{"formula": "KNa2CdH5", "sg": "No. 71", "xc": "HSE06 hybrid DFT", "calculated energy gap [eV]": 1.90}
{"formula": "PtTeSe", "sg": "No. 156", "xc": "DFT (PBEsol)", "remark": "doubtful: it relaxed to a cell whose proportions differ from the given one's by over 8%", "calculated energy gap [eV]": 0.00}
{"formula": "AgSbSn2", "sg": "No. 123", "xc": "HSE06 hybrid DFT", "calculated energy gap [eV]": 0.00}
{"formula": "Zn6SeSTe4", "sg": "No. 23", "case": "-2.4% biaxial strain in the (010) plane", "xc": "RS-DDH", "calculated energy gap [eV]": 0.93}
{"formula": "AuZn5", "sg": "No. 189", "case": "at 10 GPa", "xc": "HSE06 hybrid DFT", "calculated energy gap [eV]": 0.00}
{"formula": "Ag2PbCl4", "sg": "No. 12", "xc": "HSE06 hybrid DFT", "calculated energy gap [eV]": 3.93}
{"formula": "ZrAuGe", "sg": "No. 187", "xc": "HSE06 hybrid DFT", "calculated energy gap [eV]": 0.00}
{"formula": "ordered Rb0.75K0.25H", "sg": "No. 65", "xc": "HSE06 hybrid DFT", "calculated energy gap [eV]": 3.90}
{"formula": "BaS2", "sg": "I4/mcm", "case": "+1.5% biaxial strain in the (001) plane, other dimensions held", "xc": "HSE06 hybrid DFT", "calculated energy gap [eV]": 2.37, "experiment": "BaS2 (C2/c): band gap = 2.72 eV (nanostructure, diffuse reflectance)"}
{"formula": "ordered Sn0.75Ge0.25O2", "sg": "No. 115", "case": "at 2.5 GPa", "xc": "HSE06 hybrid DFT", "calculated energy gap [eV]": 3.03}
{"formula": "Zn4SSe3", "sg": "P3m1", "case": "at 4.5 GPa", "xc": "HSE06 hybrid DFT", "calculated energy gap [eV]": 2.70}
{"formula": "TiMo2CN2", "sg": "P3m1", "xc": "HSE06 hybrid DFT", "calculated energy gap [eV]": 0.00}
{"formula": "WMo8", "sg": "No. 139", "xc": "r2SCAN meta-GGA", "calculated energy gap [eV]": 0.00}
{"formula": "Ba2SrCaC4O12", "sg": "Pm", "xc": "B1WC", "calculated energy gap [eV]": 6.29}
{"formula": "AlBP2", "sg": "No. 156", "case": "+2% uniaxial strain along [11-20]", "xc": "SCAN0", "calculated energy gap [eV]": 1.94}
{"formula": "CsCdAs", "sg": "No. 12", "case": "on the lattice of CsZnAs", "xc": "HSE06 hybrid DFT", "calculated energy gap [eV]": 0.89}
{"formula": "Ag2HgGeS2Te2", "sg": "Fmm2", "case": "on the lattice of Ag2HgSnS2Te2", "xc": "HSE12+SOC", "remark": "doubtful", "calculated energy gap [eV]": 0.59}
{"formula": "TiPdAu", "sg": "No. 107", "case": "-1.5% biaxial strain in the (110) plane", "xc": "HSE06 hybrid DFT", "calculated energy gap [eV]": 0.00}
{"formula": "TaAsO5", "sg": "P4/nmm", "case": "on the lattice of TaPO5", "xc": "mBJ", "calculated energy gap [eV]": 5.65}
{"formula": "ordered ZrS0.5Se1.5", "sg": "No. 2", "xc": "rVV10", "calculated energy gap [eV]": 0.34}
{"formula": "ordered Ge0.125Si0.875", "sg": "No. 121", "case": "+3% biaxial strain in the (001) plane", "xc": "HSE03", "calculated energy gap [eV]": 0.50}
{"formula": "K3RbSr4Bi4", "sg": "No. 107", "xc": "DD-RSH-CAM", "calculated energy gap [eV]": 1.46}
{"formula": "AlSnO3", "sg": "No. 162", "case": "on the lattice of AlGeO3", "xc": "DSH+SOC", "calculated energy gap [eV]": 5.65}
{"formula": "VNi3Se4", "sg": "No. 215", "xc": "r2SCAN+SOC", "calculated energy gap [eV]": 0.00}